Computed values

HfSiCSn (P3m1) by PBE (remark: doubtful: the cell's symmetry or starting geometry may have kept it from a lower structure) -> heat of formation 0.51 eV per atom
Cs2Au2Br5I (Fmm2, orthorhombic) by PBEsol (remark: doubtful: it includes the strain energy of another functional's geometry) -> heat of formation -0.99 eV per atom
NiCu2Sn (P-6m2) by rSCAN (remark: doubtful: it includes the strain energy of another functional's geometry) -> heat of formation 0.35 eV per atom [expt.: NiCu2Sn (alloy, Fm-3m): formation enthalpy = -56.39 kJ/mol (298 K, tin solution drop calorimetry)]
CaAg4Sb2 (R-3m, rhombohedral) by MACE-MPA-0 (machine-learned potential) -> heat of formation -0.28 eV per atom
Ta2O5 (tantalum pentoxide) (I4/mmm, tetragonal) by r2SCAN -> heat of formation -2.94 eV per atom [expt.: Ta2O5 (phase not stated): formation enthalpy = -3.1 eV/atom (298 K)]
HfZrTi2Se8 (Pm, monoclinic) by SCAN (remark: doubtful: it includes the strain energy of another functional's geometry) -> heat of formation -1.25 eV per atom
Pb5SnS3Se3 (Cm) by LDA -> heat of formation -0.57 eV per atom
LaPd2Ge2 (I4/mmm, tetragonal) by r2SCAN+rVV10 -> heat of formation -0.90 eV per atom